Crystal & Space group & System & Functional & Remark & Result & measured \\
\hline
ZrMoCN & P3m1 & (11-20) surface, 4.5 Å film & LDA & - & WF 3.95 eV & - \\
trigonal MoTaSSe$_{3}$ & P3m1, #156 & - & PBE & doubtful & average DOS within approximately ±0.4 eV of the Fermi level 0.373 states/eV per atom & - \\
triclinic ReMoS$_{4}$ & P-1, #2 & point defect Se$_{S}$ (site 3 of 4), 1 out of 16 & PBE+D3(BJ) & doubtful: the cells may differ in a second way, such as a distortion that only some of them made, so their differences needn't come from the stated change & average DOS within approximately ±0.4 eV of the Fermi level 0.384 states/eV per atom & - \\
Ga8Se5S3 & - & neutral S vacancy (site 1 of 3) in a sheet, 32-atom cell & r2SCAN+D3(BJ) & - & theoretical largest gap near E$_{F}$ 0.899 eV; theoretical gap between the highest occupied and lowest unoccupied levels 0.899 eV & - \\
orthorhombic AlInCdO$_{4}$ & Imma, #74 & - & HSE06 & - & theoretical band-gap energy 3.04 eV & - \\
(110)-oriented tetragonal Sc$_{2}$YN$_{3}$ surface & I4/mmm, #139 & film thickness 9.3 Å & RPBE & - & CBM depth below vacuum 2.66 eV & - \\
(100)-oriented orthorhombic ordered Ta$_{0.25}$Nb$_{0.75}$S$_{2}$ surface & Cmmm, #65 & film thickness 4.2 Å & PBEsol & - & surface formation energy 0.86 J m⁻² & - \\
rhombohedral Al$_{2}$LuYO$_{6}$ & R3, #146 & - & PBEsol & - & elastic stiffness coefficient c$_{44}$ 79.73 GPa; highest Γ-point phonon frequency of the simulation cell 698.4 cm⁻¹; Poisson's ratio (Voigt–Reuss–Hill average) 0.305; longitudinal sound velocity v$_{l}$ (polycrystalline) 6.925 km s⁻¹; aggregate shear-wave velocity V$_{S}$ 3.667 km s⁻¹; θ$_{D}$ from the mean sound velocity 546.7 K & - \\
3R-TaS2 & R3m & sheet, 1 layer & PBE & - & WF 6.01 eV & TaS2 (P63/mmc): work function = 5.6 eV \\
monoclinic ordered Co$_{2}$As$_{0.25}$P$_{0.75}$ & Pm, #6 & - & PET-OMat-S (machine-learned potential) & - & bulk modulus 190 GPa & - \\
(11-20)-oriented trigonal GeSi$_{5}$ surface & P3m1, #156 & d$_{slab}$ = 3.9 Å, hydrogen termination & HSE06@PBE & - & theoretical minimum vertical band gap 2.844 eV & - \\
(11-20)-oriented rhombohedral Al$_{3}$Ga$_{2}$P$_{2}$As$_{3}$ surface & R3m, #160 & film thickness 4.0 Å & PBE & doubtful: it includes the strain energy of another functional's geometry & surface formation energy 0.57 J m⁻² & - \\
MoTaNb$_{2}$S$_{4}$Se$_{4}$ & - & atomically thin sheet & r²SCAN & doubtful: it includes the strain energy of another functional's geometry & formation energy from the elements -1.03 eV/atom & - \\
(11-20)-oriented rhombohedral Si$_{2}$CGe surface & R3m, #160 & film thickness 6.9 Å & PBE & - & N(E$_{F}$) 0.289 states/eV per atom & - \\
hexagonal MgTe (magnesium telluride) & P6$_{3}$mc, #186 & - & SevenNet-l3i5 (machine-learned potential) & - & atomic volume 34.6 Å3/atom & - \\
MgZnCl4 & C2/m & - & HSE06@PBE & - & theoretical band-gap energy 5.86 eV & - \\
LaSn2Pb & P4/mmm & - & rev-vdW-DF2 & - & bulk modulus 50 GPa & - \\
(100)-oriented tetragonal VTiO$_{4}$ surface & P-42$_{1}$m, #113 & film thickness 9.1 Å & r2SCAN+D3(BJ)-ATM & - & magnetization M 0.17 μB per atom & - \\
tetragonal VSb$_{2}$ (vanadium diantimonide) & I4/mcm, #140 & - & PBEsol & - & average DOS within approximately ±0.2 eV of the Fermi level 0.837 states/eV per atom & - \\
(001)-oriented monoclinic NiCoGeSi surface & P2$_{1}$/m, #11 & film thickness 17.5 Å & PBEsol & - & avg. NN distance r$_{NN}$ 2.285 Å; z$_{max}$ − z$_{min}$ of the slab's atomic positions 16.33 Å; separation of the closest pair of atoms 2.266 Å & - \\
WNbGe$_{2}$Si$_{2}$ & - & (100)-oriented film, ~12 Å thick, indexed on the ordered crystal's axes & rev-vdW-DF2 & - & WF 4.65 eV & - \\
Rb$_{4}$MoSe$_{2}$S$_{2}$ & Cmm2, #35 & - & PBE & - & avg. NN distance (Se) 2.481 Å & - \\
tetragonal Al$_{2}$InAs$_{3}$ & I-4m2, #119 & - & AM05 & - & atomic volume 24.7 Å3/atom & - \\
(0001)-oriented C40 tantalum disilicide surface & - & film thickness 4.4 Å & PW91 & - & WF 4.20 eV & TaSi2 (P6222): work function = 4.71 eV (298 K) \\